First-principles data

DFT-PBEsol gives the (001) face of dicopper antimonide (Cu₂Sb) [P4/nmm, tetragonal] (t_film = 18.5 Å) (remark: doubtful: it includes the strain energy of another functional's geometry) a surface formation energy of 0.78 J m⁻².
DFT-r2SCAN predicts that the (010) face of CoNiGeSi [Pmn2₁, orthorhombic] (t_film = 5.3 Å) has a density of states within about 0.2 eV of the Fermi energy of 0.987 states/eV per atom.
DFT-HSE06 predicts that a neutral arsenic vacancy (VAs) in AlInGa₂P₃As [Pm, monoclinic] (32-atom host supercell) (remark: doubtful) has a theoretical maximum bandgap in the neighbourhood of the Fermi energy of 0.652 eV, a total spin moment per cell of 0.000 Bohr magnetons and a largest atomic spin magnetic moment of 0.000 Bohr magnetons.
DFT-r2SCAN predicts that Pb substituting for Y in MgY2S4 [I41/amd] (1 in 8) (remark: doubtful: it includes the strain energy of another functional's geometry) has a substitution energy of 5.59 eV.
DFT-PBE predicts that a 2D slab of WSTe [P-3m1, trigonal] (1L) has an electron effective mass m* of 0.64 m0.
DFT-r2SCAN predicts that W₃Al₅ [Pmmm, orthorhombic] has a density of states within about 0.4 eV of the Fermi energy of 0.489 states/eV per atom.
DFT-PBEsol predicts that the (11-20) face of silver indium selenide (AgInSe₂) [P3m1, trigonal] (t_film = 8.6 Å) has a theoretical minimum direct band gap of 0.824 eV. When bulk AgInSe2 (chalcopyrite, I-42d) is measured, the band gap is 1.22 eV (300 K, optical absorption).
DFT-PBEsol predicts that antimony incorporated on the zinc sublattice (SbZn) in IGZO (InGaZnO₄) [R3m, rhombohedral] (1 out of 4) (remark: doubtful) has a substitution energy of 2.80 eV.
DFT-PBE predicts that δ′-dititanium nitride has a density of states within about 0.4 eV of the Fermi energy of 0.464 states/eV per atom.
DFT-PBEsol predicts that the (11-20) face of ScCu₂GaO₄ [P-3m1, trigonal] (t_film = 7.7 Å) has a theoretical minimum direct band gap of 1.009 eV.
PBE+D3(BJ) gives Al₆In₂Te₂Se₃S₃ [P3m1, trigonal] a ρ_calc of 3.932 g cm⁻³, an average nearest-neighbor distance of 2.515 Å, a unit-cell parameter a of 3.829 Å, a cell length c of 32.59 Å, an avg. distance from In to its 4 NNs of 2.558 Å and an avg. distance from Al to its 4 NNs of 2.533 Å.
PET-OMat-S (machine-learned potential) gives white tin (tin) a volume of 28.5 Å^3/atom. In the lab, Sn (I41/amd) shows a volume of 27.06 Å³/atom (298 K, diffraction).